Computed values

Within DFT (r2SCAN), Ba3BPO3 (P63/mmc) is found to have a lowest optical phonon at the zone centre (negative if imaginary) of 47.21 cm⁻¹, a mean lattice thermal conductivity at 300 K of 1.722 W/(m K) and a lattice thermal conductivity across the c axis at 300 K of 1.800 W/(m K).
RbAsTe2 (R3m) was studied in DFT (r2SCAN), where its formation energy equals -0.46 eV/atom.
TeO2 (C2) (+1.5% biaxial strain in the (100) plane) was studied in PET-OMAD-S+D3(BJ) (machine-learned potential) (remark: doubtful: it relaxed to a cell whose proportions differ from the given one's by over 8%), where its volume equals 14.5 Å³/atom. In experiments on unstrained TeO2 (P41212), the volume is 14.66 Å³/atom (diffraction).
Within r2SCAN+D3(BJ), Sn2Pd3Ag2 (R3m) is found to have a density of states within about 0.2 eV of the Fermi level of 0.295 states/eV per atom.
AlPtRhMg (F-43m) was studied in r2SCAN+SOC, where its density of states within about 0.2 eV of the Fermi level equals 0.433 states/eV per atom and its mean Fermi velocity equals 4.666 10⁵ m/s.
Within hybrid DFT (HSE06), Ru2Zr2Ca (I4/mmm) is found to have a lowest optical phonon at the zone centre (negative if imaginary) of 70.37 cm⁻¹.
Within r2SCAN+SOC, Ti4AgSiN2 (P-6m2) is found to have a density of states within about 0.2 eV of the Fermi level of 0.423 states/eV per atom.
ordered LiTaSe0.5S1.5 (P3m1) (-1.5% uniaxial strain along [1-100]) was studied in DFT (r2SCAN), where its lattice constant a equals 3.348 Å, its lattice constant c equals 13.15 Å, its density equals 7.101 g/cm³, its mean distance to the nearest neighbour equals 2.507 Å, its shortest distance from Se to its first shell of neighbours equals 2.581 Å and its longest distance from Se to its first shell of neighbours equals 2.658 Å.